First-principles data

Li2Tl2STe3 (C2)
functional: DFT-HSE06
average volume per atom: 31.1 Å³/atom

Ta3NbW2Ag2 (Pmm2)
functional: r2SCAN+rVV10
N(E) within ~0.2 eV of EF: 0.839 states/eV per atom

Mo2RhPt (Pmmm)
functional: PET-MAD-S 1.6 (machine-learned potential)
Voigt–Reuss–Hill shear modulus: 129.0 GPa
Young's modulus (Voigt–Reuss–Hill average): 328.2 GPa
ν (Hill average): 0.272
polycrystalline longitudinal elastic wave velocity vl: 5.479 km/s
polycrystalline shear wave velocity: 3.064 km/s
Debye temperature ΘD from the average sound velocity: 413.6 K

beta-Ga2O3 (C2/m)
functional: PBEsol+D3
calculated Eg (direct): 2.134 eV
experimental value: smallest direct gap = 4.9 eV (β, ARPES)

HfZn3Ga3 (R-3m), at the lattice parameters of VZn3Ga3
functional: DFT-HSE06
N(E) within ~0.2 eV of EF: 0.200 states/eV per atom

Ba2OsBiO6 (R-3)
functional: HISS
remark: not the ground state
calculated band-gap energy: 2.80 eV

W2Nb2GeSi7 (P4mm)
functional: HSEsol
average volume per atom: 13.9 Å³/atom

AlB4N3P2 (R3m), -3% equibiaxial strain in (0001)
functional: PET-OMAD-S (machine-learned potential)
ΔE vs. the undeformed cell: 26.27 meV/atom
mean in-plane stress σ∥ (positive = tensile): -16.22 GPa

HfTiMnRh (P4mm)
functional: DFT-r2SCAN
average volume per atom: 15.0 Å³/atom

Nb4VCrC2N4 (Cm)
functional: DFT-PBEsol
polycrystalline longitudinal elastic wave velocity vl: 8.697 km/s
polycrystalline shear wave velocity: 5.018 km/s
Debye temperature ΘD from the average sound velocity: 768.8 K

B2NP (I-42d), -1.2% equibiaxial strain in (001)
functional: SOGGA11
average volume per atom: 8.3 Å³/atom

ZrSc2Pt3Pd3In3 (Imm2)
functional: DFT-PBEsol
lowest q = 0 optical phonon frequency ν_opt (minus sign if imaginary): 16.41 1/cm

CaNbNO2 (P4mm)
functional: HSE06+BSE
binding energy of the first direct exciton: 0.560 eV
lowest dipole-allowed exciton energy: 2.860 eV
n_BSE(589 nm): 2.257

TeAsCl (P3m1)
functional: r2SCAN+D3(BJ)
remark: without LO-TO splitting
highest-frequency Γ mode without LO–TO splitting: 247 1/cm

ZnAl2Te4 (P-42m)
functional: PET-OMAD-S (machine-learned potential)
average volume per atom: 29.7 Å³/atom

Ni2In-type CaH2 (P6_3/mmc), input structure: Cmcm, No. 63
functional: PET-OMAD-S (machine-learned potential)
average volume per atom: 10.7 Å³/atom
experimental value: CaH2 (Pnma): volume = 11.98 Å³/atom (diffraction)

Hf2Zr2Se4STe3 (Pm)
functional: rVV10
heat of formation: -1.15 eV/atom

La2GaCoO6 (R-3), on the lattice of La2InGaO6
functional: DFT-HSE06
average nearest-neighbor distance: 2.120 Å
average distance from the Co site to its 6 nearest neighbors: 2.057 Å

BeCdGeS3O (P1), -2% equibiaxial strain in (010)
functional: DFT-r2SCAN
average volume per atom: 18.3 Å³/atom

hexagonal diamond Si, uniaxial [0001] strain of -0.5%
functional: GFN1-xTB (tight binding)
lowest q = 0 optical phonon frequency ν_opt (minus sign if imaginary): 88.60 1/cm

ScIr2Ga (Fm-3m), +1% biaxial strain in the (110) plane
functional: DFT-r2SCAN
average volume per atom: 15.2 Å³/atom

VC (Cmcm)
functional: DFT-PBEsol
heat of formation: -0.11 eV/atom
experimental value: VC (Fm-3m): formation enthalpy = -102.6 kJ/mol (298 K)

KCuO (Cmcm)
functional: AFQMC
E_coh per atom: 3.482 eV/atom

ScS (P-6m2), at the lattice parameters of ScSe
functional: MS-B86bl
N(E) within ~0.2 eV of EF: 1.460 states/eV per atom
Fermi velocity averaged over the Fermi surface: 2.110 10⁵ m/s